First-principles data

Ti2ZrC3 (space group I4/mmm); PET-MAD-S 1.6 (machine-learned potential); volume: 11 Å³/atom
trigonal CoAl2 (space group P-3m1, no. 164); SevenNet-0 (machine-learned potential) (remark: without LO-TO splitting); top optical phonon: 352 cm-1
NaCl-type KBr; PBE+D3(BJ); calculated band gap: 4.5 eV; vs expt.: band gap 7.5 eV (NaCl structure, approximate value)
rhombohedral ScBN2 (space group R3m, no. 160); DFT (PBEsol); mean electron mass: 1.27 m_e
monoclinic Sc4SeTe5 (space group Cm, no. 8); PBE+D3(BJ); density: 5.579 g/cm³; mean distance to the nearest neighbour: 2.755 Å; lattice constant a: 14.40 Å; lattice constant b: 3.859 Å; lattice constant c: 9.639 Å; β of the conventional cell: 94.63 °
cubic NiCuAl (space group F-43m, no. 216), using the PtCuAl cell parameters; RPBE; net moment: 0.0 μB/atom
Heusler Ni2FeSi (space group Fm-3m, no. 225); MACE-MPA-0 (machine-learned potential); volume: 11 Å³/atom
cubic NiAl (space group P213, no. 198); DFT (PBE); density of states within about 0.2 eV of the Fermi level: 0.304 states/eV per atom
51R-SiC; r2SCAN+D4; energy of formation: -0.4 eV/atom; vs expt.: SiC (phase not stated): formation enthalpy -65.3 kJ/mol (298 K)
orthorhombic SnGe2SiO8 (space group Pmmm, no. 47), +1.5% biaxial strain parallel to (001), zero out-of-plane strain; DFT (PBE); lowest optical phonon at the zone centre (negative if imaginary): 105.5 cm⁻¹
ZrTi2TaVN5 (space group Imm2), -4.5% uniaxial strain along [001]; SevenNet-0 (machine-learned potential); volume: 10 Å³/atom
monoclinic CaZrAl8 (space group C2/m, no. 12); DFT (PBEsol); density of states within about 0.2 eV of the Fermi level: 0.488 states/eV per atom
tetragonal HfZrO4 (space group P-4m2, no. 115); HSE06@PBE; calculated smallest direct gap: 6.350 eV
hexagonal NbRu (space group P-6m2, no. 187), using the MoRu cell parameters; MACE-MPA-0 (machine-learned potential) (remark: without LO-TO splitting); top optical phonon: 176 cm-1
tetragonal RhNiAl2 (space group P4/mmm, no. 123); PET-OMat-S (machine-learned potential); energy of formation: -0.8 eV/atom
MgAgP (space group Pnma), +3% biaxial strain in the (001) plane; DFT (PBE); longest distance from P to its first shell of neighbours: 3.099 Å; strain normal to the (001) plane: -2.971 %
monoclinic SiGe (space group Cm, no. 8), ε_biax = +1% in the (001) plane; DFT (PBE); lattice constant a: 17.46 Å; lattice constant b: 4.011 Å; lattice constant c: 7.907 Å; density: 3.725 g/cm³; mean distance to the nearest neighbour: 2.418 Å; shortest distance from Si to its first shell of neighbours: 2.385 Å
rhombohedral MgCoO2 (space group R-3m, no. 166); PET-OMat-S (machine-learned potential); volume: 10 Å³/atom
tetragonal PbTiO3 (space group P4mm); SCAN (remark: doubtful: it relaxed to a cell whose proportions differ from the given one's by over 8%); elastic constant C33: 58.00 GPa; elastic constant C44: 59.73 GPa; Poisson's ratio (Hill average): 0.252; longitudinal speed of sound in a polycrystal: 4.418 km/s; transverse speed of sound in a polycrystal: 2.544 km/s; elastic Debye temperature: 360.0 K; vs expt.: C33 105 GPa (single crystal, Brillouin scattering), C44 69 GPa (tetragonal), Poisson's ratio 0.2 (perovskite, ceramic, approximate), Debye temperature 337 K (polycrystal, calorimetric, specific heat)
WMoS2Te2, freestanding sheet; r2SCAN meta-GGA; hole mass (harmonic mean over directions): 0.512 m_e
tetragonal Ca2RhVO6 (space group P4/mmm, no. 123); DFT (PBE); density: 4.750 g/cm³; mean distance to the nearest neighbour: 2.052 Å; lattice constant a: 3.918 Å; lattice constant c: 7.516 Å; mean distance from the Rh site to its 6 nearest neighbours: 1.957 Å
AgCu3Ni2Sn2 (space group Pmm2); DFT (PBEsol); energy of formation: 0.0 eV/atom
orthorhombic SnGe2SeTe2 (space group Imm2, no. 44), ε_biax = +3.6% in the (001) plane; DFT (PBE); lattice constant a: 4.367 Å; lattice constant b: 6.302 Å; lattice constant c: 12.96 Å; density: 5.567 g/cm³; mean distance to the nearest neighbour: 2.858 Å; shortest distance from Ge to its first shell of neighbours: 2.851 Å
monoclinic Li3Al2Bi2 (space group C2/m, no. 12), using the Li3In2Bi2 cell parameters; DFT (PBEsol); mean distance to the nearest neighbour: 2.759 Å; mean distance from the Al site to its 5 nearest neighbours: 2.844 Å